## tetragonal scandium niobate (ScNbO4) in No. 115
PW91 results
volume: 10.8 Å³/atom

## Pb2HfTiO6 in P4/mmm, at 10 GPa
PBEsol results
volume: 12.4 Å³/atom

## TiTaW2N4 in P3m1, at 4.5 GPa
PBE results
volume: 12.1 Å³/atom

## orthorhombic Nb3W2Mo2 in No. 42, (001) plane strained biaxially by +0.75%
PBEsol results
volume: 16.4 Å³/atom

## Ba2FeTaO6 in P4/mmm
PBE results
volume: 13.7 Å³/atom

## tetragonal ordered Ta0.5Nb0.5Te4 in No. 89
revPBE results
volume: 31.1 Å³/atom

## cubic Na3CuCl4 in No. 215
MACE-MPA-0 (machine-learned potential) results
volume: 27.8 Å³/atom

## La3AlC in Pm-3m
PBEsol results
volume: 27.0 Å³/atom

## orthorhombic Hg3Sb in No. 47, at p = 4 GPa
SCAN results
volume: 23.7 Å³/atom

## trigonal ScGe2SbSe5 in No. 156
rev-vdW-DF2 results
volume: 24.1 Å³/atom

## cubic perovskite barium zirconate
MACE-MPA-0 (machine-learned potential) results
volume: 15.4 Å³/atom
observed: volume = 14.73 Å³/atom (diffraction)

## CoNiAl2 in P4/mmm, at 4.5 GPa
PBEsol results
volume: 11.2 Å³/atom

## tetragonal Sr2ZrHfO6 in No. 124
PBEsol results
volume: 13.6 Å³/atom

## hexagonal HfTaN2 in No. 187, at p = 4 GPa
PBEsol results
volume: 10.7 Å³/atom

## SnGe5Si2 in R3m
PET-OMAD-S (machine-learned potential) results
volume: 23.3 Å³/atom

## Fe2CoNi in P4/mmm
PBE results
volume: 11.5 Å³/atom

## trigonal InGa2As2Sb in No. 156
PBE results
volume: 27.9 Å³/atom

## orthorhombic SrPbSn2O6 in No. 38
PBE results
volume: 14.0 Å³/atom

## orthorhombic GePb3C4 in No. 25
rev-vdW-DF2 results
volume: 17.1 Å³/atom

## 14H-silicon carbide
non-SCC DFTB (tight binding) results
volume: 10.5 Å³/atom
observed: volume = 10.35 Å³/atom (diffraction)

## tetragonal copper dialuminide (CuAl2) in No. 139
PET-OMat-S (machine-learned potential) results
volume: 14.5 Å³/atom
observed: CuAl2 (I4/mcm): volume = 14.96 Å³/atom (diffraction)

## trigonal germanium nitride (Ge3N4) in No. 159, (10-10) plane strained biaxially by +2%
PET-OMAD-S (machine-learned potential) results
volume: 12.8 Å³/atom

## monoclinic MnHgSe2 in No. 8, +2% strain applied along the [001] axis
PBE results
volume: 27.7 Å³/atom

## monoclinic Pb7S6Se in No. 12, -1% strain applied along the [001] axis
CHGNet 0.3.0 (machine-learned potential) results
volume: 27.6 Å³/atom

## rhombohedral CuZnSe2 in No. 160, (0001) plane strained biaxially by +1%
PBE results
volume: 22.5 Å³/atom

## Cs2ClBr in R-3m
PET-OMat-S+D3(BJ) (machine-learned potential) results
volume: 45.2 Å³/atom

## wurtzite cadmium sulfide in No. 186, (11-20) plane strained biaxially by +2.4%
CHGNet 0.3.0 (machine-learned potential) results
volume: 26.6 Å³/atom
observed: unstrained CdS (P63mc): volume = 25.12 Å³/atom (diffraction)

## orthorhombic TaW3 in No. 40, +0.75% strain applied along the [001] axis
PBE results
volume: 16.9 Å³/atom

## tetragonal PbSn4Se5 in No. 139, -1.2% strain applied along the [100] axis
PBE results
volume: 28.1 Å³/atom

## W3MoSe8 in P-6m2, -3% biaxial strain in the (0001) plane
PBE+D3(BJ) results
volume: 18.9 Å³/atom

## γ-titanium aluminide in No. 123, (100) plane strained biaxially by +2.4%
MEAM (force field) results
volume: 17.0 Å³/atom

## monoclinic ScIn3Al2N6 in No. 8
PBEsol results
volume: 13.5 Å³/atom